Simulation summary

LiCo6P4 (P-6m2, #187) by r2SCAN meta-GGA -> electronic density of states near the Fermi level (within about 0.4 eV) 0.524 states/eV per atom
Cd8SnSiGe2 (I4/mmm, #139) by PET-OMat-S (machine-learned potential) -> formation energy 0.13 eV per atom
RhAl2 (Fm-3m) by DFT (PBEsol) (remark: without LO-TO splitting) -> highest Γ-point phonon frequency 312 cm⁻¹
CeLaSb2Te2 (P4mm, #99), -1.5% [100] uniaxial strain by PBE+D3 -> largest local magnetic moment (spin contribution) 0.572 μB
Ge3Si3N8 (Imm2, #44) by PBE0@PBE -> theoretical direct gap Eg,dir 4.126 eV
Pd2SnGe (Pmn21) by r2SCAN meta-GGA -> cell volume per atom 17.8 Å^3/atom
quartz-type boron phosphate (P3121, #152), (0001)-plane biaxial strain: +1% by DFT (PBEsol) -> cell volume per atom 9.8 Å^3/atom; vs lab value: unstrained BPO4 (P3121): volume = 9.48 Å³/atom (diffraction)
MgZnTe2 (P-4m2) by DFT (PBEsol) -> theoretical bandgap energy 1.55 eV
BiSbTe3, two-dimensional structure, +4.5% in-plane biaxial strain by DFT (PBEsol) -> lowest ω_opt(Γ) (< 0 if imaginary) 41.63 cm⁻¹
bismuth tellurochloride (P63mc, #186), +2% (0001) biaxial strain, out-of-plane dimension fixed by PBE+D3(BJ) -> energy difference ΔE with respect to the unstrained lattice 5.149 meV/atom, average in-plane stress (σxx + σyy)/2 (tensile > 0) 1.286 GPa
Sc2GaAl3N6 (Cm, #8), -1% [001] uniaxial strain by SevenNet-l3i5 (machine-learned potential) -> cell volume per atom 12.0 Å^3/atom
WPtSe4 (P3m1, #156) by r²SCAN+rVV10 -> cell volume per atom 21.7 Å^3/atom
TaNbC2 (P3m1, #156) by DFT (PBEsol) -> electronic density of states near the Fermi level (within about 0.4 eV) 0.326 states/eV per atom, energy difference ΔE with respect to the P-3m1 phase -1.74 meV/atom
GeSnC2 (R3m, #160) by RPBE (remark: doubtful: so small a gap may close between the k-points) -> theoretical bandgap energy 0.02 eV
MoZrN2 (P-6m2) by LAK -> electronic density of states near the Fermi level (within about 0.2 eV) 0.275 states/eV per atom, average Fermi velocity 2.415 10⁵ m/s
WMoSe3Te (P3m1, #156), -0.8% [0001] uniaxial strain by HSE06 hybrid DFT -> theoretical direct gap Eg,dir 1.860 eV
GaB3N2Sb2 (Pmm2) by LDA+SOC -> electronic density of states near the Fermi level (within about 0.2 eV) 0.109 states/eV per atom
BaDy2NiS5 (I4/mcm) by DFT (PBE) -> unit-cell edge length a 7.609 Å, lattice parameter c 13.48 Å
fluorite-type PtSn2 (Fm-3m, #225), (001)-plane biaxial strain: -0.8% by PBE+SOC -> electronic density of states near the Fermi level (within about 0.2 eV) 0.341 states/eV per atom, average Fermi velocity 8.396 10⁵ m/s
Pb2NbSnO6 (Pmm2, #25) by MACE-MPA-0 (machine-learned potential) -> lowest ω_opt(Γ) (< 0 if imaginary) -78.86 cm⁻¹
FePt2 (I4/mmm, #139) by DFT (PBEsol) -> electronic density of states near the Fermi level (within about 0.2 eV) 0.746 states/eV per atom, average Fermi velocity 5.028 10⁵ m/s, DOS spin polarization near EF -19.89 %, largest local magnetic moment (spin contribution) 2.939 μB
BaAl2ZrO6 (I-42m, #121) by rigid-ion Morse (force field) -> lowest ω_opt(Γ) (< 0 if imaginary) -210.7 cm⁻¹
Na2Zr2MnF14 (C2/m, #12) by r2SCAN meta-GGA -> magnetic moment 0.16 μ_B/atom
germanium difluoride (Pnma, #62), +3% (010) biaxial strain, out-of-plane dimension fixed by DFT-LDA -> theoretical direct gap Eg,dir 4.202 eV
copper aluminum ditelluride (P3m1, #156) by DFT (PBEsol) -> cell volume per atom 27.1 Å^3/atom
NbRuCoNi (Pmmm) by PET-OMat-S (machine-learned potential) -> lowest ω_opt(Γ) (< 0 if imaginary) 161.8 cm⁻¹
NbN (Fm-3m) by rVV10 -> electronic density of states near the Fermi level (within about 0.2 eV) 0.524 states/eV per atom
WSTe, two-dimensional structure by DFT (PBEsol) -> harmonic mean of the directional hole effective masses 8.442 mₑ
Al4P3As (Amm2, #38) by DFT (PBEsol) -> static relative permittivity 10.8
Cu2ZnZrSe4 (I-42m, #121) by DFT (PBEsol) -> cell volume per atom 22.6 Å^3/atom
Cs2SnPbI6 (P4/m, #83) by HSEsol -> theoretical direct gap Eg,dir 1.526 eV; vs lab value: Cs2SnPbI6 (alloy, Pnma): band gap = 1.35 eV (film, optical absorption onset)
BN (F-43m), +3% uniaxial strain along [111], other dimensions held by r2SCAN meta-GGA -> theoretical direct gap Eg,dir 8.572 eV; vs lab value: BN (hexagonal (h-BN), P63/mmc): smallest direct gap = 6.45 eV (film, doped, 300 K, photocurrent excitation spectroscopy)